Computed values

1. galena (PbS) (Fm-3m), started as rocksalt: PBE K0 55 GPa [experiment: bulk modulus 58.6 GPa (295 K, Voigt-Reuss-Hill average of measured elastic constants)]
2. HfNbN2 (P-6m2): PET-OMAD-S (machine-learned potential) K0 264 GPa
3. fcc palladium: PBE (remark: doubtful) K0 168 GPa [experiment: bulk modulus 181 GPa (fcc)]
4. Ba2TiRuO6 (P4/mmm): SevenNet-l3i5 (machine-learned potential) K0 156 GPa
5. Fe2Co3Ag3 (P4mm): EAM (force field) K0 138 GPa
6. Ti3W2Al11 (P4mm): EAM (force field) K0 78 GPa
7. ordered CuIn₀.₅Al₀.₅O₂ (P-31m): SevenNet-l3i5 (machine-learned potential) K0 151 GPa
8. Ge5Si9 (R3m): MACE-MPA-0 (machine-learned potential) K0 80 GPa
9. ordered Cs₀.₅Rb₀.₅F (P4/mmm): PBE K0 23 GPa
10. ordered WTiS₀.₅Se₃.₅ (Pm): GFN1-xTB (tight binding) K0 52 GPa
11. ordered Mg₀.₄Zn₀.₆Se₀.₄Te₀.₆ (R3m): PBE K0 43 GPa
12. HfCr₂N₃ (I4/mmm): MACE-MPA-0 (machine-learned potential) K0 177 GPa
13. PtPdSi (F-43m): PBE K0 184 GPa
14. diamond cubic silicon: MACE-MPA-0 (machine-learned potential) K0 86 GPa [experiment: bulk modulus 99 GPa (diamond)]
15. face-centered cubic gold: PBE+D3 K0 159 GPa [experiment: bulk modulus 173.2 GPa (300 K)]
16. GaAlAsSb (R3m): PBE K0 54 GPa
17. YPbPS (P4/mmm): PBE K0 70 GPa
18. V₂Fe₃CoGa₂ (R3m): MACE-MPA-0 (machine-learned potential) K0 196 GPa
19. ScTaBO (P-6m2): MACE-MPA-0 (machine-learned potential) K0 241 GPa
20. NbSi3C4 (P3m1): PET-OMAD-S (machine-learned potential) K0 204 GPa
21. D023 zirconium trialuminide (I4/mmm): PBE K0 103 GPa
22. Zr₂N₂S (P6₃/mmc): PET-MAD-S 1.6 (machine-learned potential) K0 159 GPa
23. cuprous oxide (Pn-3m): r2SCAN K0 126 GPa [experiment: bulk modulus 112 GPa (cuprite, simple cubic, quoted earlier experiment)]
24. SrAsFeReO₆ (R3): PET-OMat-S (machine-learned potential) K0 70 GPa